| Compound | Symmetry | System | Functional | Remark | Result | experimental value |
|---|---|---|---|---|---|---|
| PdNi3Ge2Si2 | Pm | P = 2.5 GPa | GGA-PBE | - | computed band gap 0.0 eV | - |
| GeSc2Se2Te2 | I-4m2 | ε_biax = -3.6% in the (001) plane | DFT-LDA | doubtful: the gap is so narrow that the bands may be crossed or inverted | computed band gap 0.1 eV | - |
| ordered Ge0.5Si0.5O2 | P321 | ε_biax = -2% in the (0001) plane | GGA-PBEsol | - | mh* (harmonic average over directions) 2.122 m_0; strain-induced change in total energy 2.985 meV/atom; mean in-plane stress σ∥ (positive = tensile) -1.382 GPa | - |
| FePt | Pm-3m | - | GGA-PBE | not the ground state | near-Fermi-level density of states (DOS, window half-width ≈ 0.2 eV) 1.395 states/eV per atom; mean carrier speed at the Fermi energy 3.041 10⁵ m/s; spin polarization near the Fermi level -81.08 %; largest single-site spin moment (m_max) 3.097 Bohr magnetons | FePt (CuAuI type, P4/mmm): ordered moment = 2.8 μB (for Fe, 300 K, atomically ordered) |
| BiTaSe4 | Cmmm | - | PW91 | doubtful: it includes the strain energy of another functional's geometry | ΔHf -0.4 eV per atom | - |
| TiSiO4 | Fmmm | - | GGA-PBEsol | - | ΔHf -2.9 eV per atom | - |
| Hf2ZrSnS8 | - | two-dimensional structure, keeping the Hf2TiSnS8 lattice | GGA-PBEsol | - | VBM depth below vacuum 6.3 eV | - |
| ordered CdSe0.5Te0.5 | P-4m2 | ε_biax = +2% in the (001) plane | Stillinger-Weber (force field) | - | lowest zone-centre optic mode frequency (negative when imaginary) 87.85 cm-1 | - |
| Ta2VMoP4 | Pm | +2% [010] uniaxial strain | GGA-PBE | - | computed band gap 0.0 eV | - |
| Ta2Cr2TiC5 | I4/mmm | - | GGA-PBEsol | - | near-Fermi-level density of states (DOS, window half-width ≈ 0.2 eV) 0.542 states/eV per atom; spin polarization near the Fermi level 42.48 %; largest single-site spin moment (m_max) 1.651 Bohr magnetons | - |
| TlCl | F-43m | - | HSE03 | - | computed band gap 3.9 eV | TlCl (Pm-3m): band gap = 3.2 eV (single crystal, luminescence excitation spectra) |
| Sc2AlP3 | P-6m2 | - | PET-OMAD-S (machine-learned potential) | - | cell volume per atom 18 Å³/atom | - |
| MoSeTe | Pm | +1% [001] uniaxial strain | rev-vdW-DF2 | - | cell volume per atom 23 Å³/atom | - |
| LiMgPdHg | F-43m | - | optB86b-vdW | - | near-Fermi-level density of states (DOS, window half-width ≈ 0.2 eV) 0.352 states/eV per atom; mean carrier speed at the Fermi energy 9.460 10⁵ m/s | - |
| hcp Ni | - | - | GGA-PBEsol | - | near-Fermi-level density of states (DOS, window half-width ≈ 0.2 eV) 2.066 states/eV per atom; spin polarization near the Fermi level -83.15 %; largest single-site spin moment (m_max) 0.676 Bohr magnetons | Ni (Fm-3m): ordered moment = 0.6 μB (for Ni, reduced to saturation at 0 K) |
| ordered NbS1.5Te0.5 | P3m1 | - | r²SCAN | - | near-Fermi-level density of states (DOS, window half-width ≈ 0.2 eV) 0.908 states/eV per atom | - |